compound & space group & system & method & volume [Å3/atom] & measured \\
\hline
EuCuSF & #129 & +2% strain applied along the [001] axis & GGA-PBEsol & 15.7 & unstrained EuCuSF (P4/nmm): volume 16.85 Å³/atom (diffraction) \\
RuNi$_2$Cu$_2$ & #44 & - & r²SCAN & 11.6 & - \\
AuVF$_6$ & #148 & +1% strain applied along the [0001] axis & HSE & 16.2 & - \\
WRu$_4$NiAl$_2$ & #166 & - & r²SCAN & 13.4 & - \\